Calculated properties

Crystal & Space group & Case & Method & Result & experimental value \\
\hline
ordered InP$_{0.5}$Sb$_{0.5}$ & P$\bar{4}$m2 & - & DFT-PBEsol & lattice constant a 4.374 Å; lattice constant c 6.208 Å; density 5.347 g/cm³; mean distance to the nearest neighbour 2.639 Å & - \\
KF & Fm$\bar{3}$m & - & DFT-PBEsol & lattice constant a 5.309 Å; density 2.578 g/cm³; mean distance to the nearest neighbour 2.655 Å; shortest distance from K to its first shell of neighbours 2.655 Å; longest distance from K to its first shell of neighbours 2.655 Å & a = 5.33 Å, density = 2.5 g/cm³ (NaCl structure) \\
antifluorite Na$_{2}$O & - & under 7.5 GPa & DFT-PBEsol & lattice constant a 5.315 Å; density 2.741 g/cm³; mean distance to the nearest neighbour 2.302 Å; shortest distance from Na to its first shell of neighbours 2.302 Å; longest distance from Na to its first shell of neighbours 2.302 Å; change in volume -11.15 % & Na2O (Fm-3m) at ambient pressure: density = 2.395 g/cm³; Na2O (fluorite, Fm-3m) at ambient pressure: a = 5.55 Å (X-ray diffraction) \\
AuCu3-type YIn$_{3}$ & - & under 6 GPa & DFT-PBEsol & lattice constant a 4.448 Å; density 8.176 g/cm³; mean distance to the nearest neighbour 3.145 Å; shortest distance from In to its first shell of neighbours 3.145 Å; longest distance from In to its first shell of neighbours 3.145 Å; change in volume -7.510 % & YIn3 (Pm-3m) at ambient pressure: a = 4.593 Å \\
iron pyrite (FeS$_{2}$) & - & under 15 GPa & DFT-PBEsol & lattice constant a 5.206 Å; density 5.647 g/cm³; mean distance to the nearest neighbour 2.146 Å; shortest distance from Fe to its first shell of neighbours 2.170 Å; longest distance from Fe to its first shell of neighbours 2.170 Å; change in volume -6.716 % & FeS2 (Pa-3) at ambient pressure: a = 5.419 Å (single crystal, single-crystal X-ray diffraction); FeS2 (pyrite, Pa-3) at ambient pressure: density = 4.9 g/cm³ \\
beta-cristobalite SiO2 & I-42d & - & DFT (r2SCAN) & lattice constant a 4.962 Å; lattice constant c 7.325 Å; density 2.212 g/cm³; mean distance to the nearest neighbour 1.613 Å; shortest distance from O to its first shell of neighbours 1.613 Å; longest distance from O to its first shell of neighbours 1.613 Å & a = 5.07, c = 7.17 Å (β-cristobalite); SiO2 (amorphous, fused quartz): density = 2.2 g/cm³ (298 K) \\
rock-salt ZrC & Fm-3m & - & DFT-PBEsol & lattice constant a 4.669 Å; density 6.736 g/cm³; mean distance to the nearest neighbour 2.335 Å; mean distance from Zr to its 6 nearest neighbours 2.335 Å & a = 4.7 Å, density = 6.73 g/cm³ (cubic, 293 K) \\
löllingite-type RuAs$_{2}$ & - & - & DFT-PBEsol & lattice constant a 5.437 Å; lattice constant b 6.177 Å; lattice constant c 2.969 Å; density 8.357 g/cm³; mean distance to the nearest neighbour 2.437 Å; shortest distance from As to its first shell of neighbours 2.437 Å & a = 5.41, b = 6.17 Å (on the paper's own axes), density = 8.25 g/cm³ (anduoite (marcasite type)) \\